Q: What does DFT-HSE06 give for lanthanum dititanate [C2/m]?
A: The theoretical energy band gap is 5.72 eV.
Experiment gives La2Ti2O7 (monoclinic perovskite, P21) a band gap of 3.8 eV.

Task: estimate the DFT-HSE06 result for CSe2 [P42/mnm] (at 6 GPa).
Answer: theoretical energy band gap 1.46 eV

Q: What does DFT-HSE06 give for Cu2CdGeTe4 [I-42m] (+2% uniaxial strain along [001], other dimensions held)?
A: The theoretical energy band gap is 0.61 eV.

Q: What does DFT-HSE06 give for GaHSiSr [P3m1] ((10-10)-plane biaxial strain: +1.2%)?
A: The theoretical energy band gap is 0.93 eV.

Task: estimate the PBEsol+DMFT result for VS [Pnma] (-2.4% biaxial strain in the (010) plane).
Answer: theoretical energy band gap 0.00 eV

Q: What does HSEsol give for As2BeSi [Amm2]?
A: The theoretical energy band gap is 0.48 eV.

Task: estimate the DFT (LDA) result for Te3Ti2 [R-3] (+3% biaxial (10-10) strain at constant perpendicular cell length).
Answer: theoretical energy band gap 0.00 eV

Task: estimate the DFT-HSE06 result for CaCu2HfS4 [I222] (3 GPa).
Answer: theoretical energy band gap 0.97 eV

Q: What does DFT-HSE06 give for Cd2PbS4Sn [Pmmm]?
A: The theoretical energy band gap is 0.00 eV.

Q: What does DFT-r2SCAN give for HgInSb [C2/m]?
A: The theoretical energy band gap is 0.00 eV.

Task: estimate the DFT-r2SCAN result for LaSi4Y3 [Pm] (ordered Amm2 structure with 39% unlike-atom pairs).
Answer: theoretical energy band gap 0.00 eV

Task: estimate the DFT-HSE06 result for Ba2CuPt [R3m] ((0001)-plane biaxial strain: -2.25%).
Answer: theoretical energy band gap 0.00 eV

Q: What does DFT-HSE06 give for PZr4 [Pm-3m]?
A: The theoretical energy band gap is 0.00 eV.

Q: What does BEEF-vdW give for Cd4Hf3O12Sn [P-1] (uniaxial [001] strain of +3%)?
A: The theoretical energy band gap is 2.23 eV.

Q: What does SCAN+rVV10 give for HgMg2S4Zn [I-42m] (shear strain of +0.75% between the [100] and [001] directions)?
A: The theoretical energy band gap is 2.08 eV.

Task: estimate the DFT-HSE06 result for S2SeY2 [C2].
Answer: theoretical energy band gap 2.54 eV

Task: estimate the rVV10 result for C28H30O2S2 [P-1] (2 GPa) (remark: doubtful: the cell isn't fully relaxed).
Answer: theoretical energy band gap 0.44 eV

Q: What does vdW-DF2 give for S4SnZr [P-4m2] (uniaxial [001] strain of -3%, laterally clamped)?
A: The theoretical energy band gap is 0.91 eV.

Q: What does DFT-HSE06 give for Au2Mg2Pb2Sr [R-3m]?
A: The theoretical energy band gap is 0.00 eV.

Task: estimate the DFT (LDA) result for CsInS2 [R-3m].
Answer: theoretical energy band gap 1.62 eV

Task: estimate the DFT-PBEsol result for C4Si [R3m] (uniaxial [0001] strain of +2.4%).
Answer: theoretical energy band gap 0.73 eV

Task: estimate the GW (G0W0@HSE06) result for Pb4S3Sn2Te3 [P3m1].
Answer: theoretical energy band gap 0.54 eV

Task: estimate the vdW-DF-cx result for CoIn2NiSn2 [R3m].
Answer: theoretical energy band gap 0.00 eV

Task: estimate the DFT-PBEsol result for CoFe3Ni8 [Cmmm] ((001)-plane biaxial strain: +0.5%).
Answer: theoretical energy band gap 0.00 eV

Q: What does DFT-HSE06 give for As2BaGeO8 [C2/m]?
A: The theoretical energy band gap is 4.99 eV.

Task: estimate the BEEF-vdW result for MnPt6Sc4Ti [P-3m1] (using the Sc4TiMnNi6 cell parameters).
Answer: theoretical energy band gap 0.00 eV

Task: estimate the GW (G0W0@r2SCAN) result for Br2Cr2OS [Pmmn] (1 GPa).
Answer: theoretical energy band gap 2.17 eV

Q: What does vdW-DF3-opt1 give for As3Pd4Sr2 [I-4m2]?
A: The theoretical energy band gap is 0.00 eV.

Task: estimate the DFT-HSE06 result for Cd2Hg2STe3 [P3m1] (+1% biaxial (0001) strain at constant perpendicular cell length).
Answer: theoretical energy band gap 0.25 eV

Q: What does vdW-DF-cx give for AlCuMoNi [P4mm]?
A: The theoretical energy band gap is 0.00 eV.

Q: What does MVS give for FeNiPd2 [P4/mmm] (+2% biaxial (001) strain at constant perpendicular cell length)?
A: The theoretical energy band gap is 0.00 eV.

Q: What does GFN1-xTB (tight binding) give for SSeW [Pm] (uniaxial [001] strain of +1.5%) (remark: doubtful: it relaxed to a cell whose proportions differ from the given one's by over 8%)?
A: The theoretical energy band gap is 1.61 eV.
When SSeW (P3m1) is measured, the optical gap is 1.89 eV (film, 1 layer, 4 K, reflectance contrast and photoluminescence).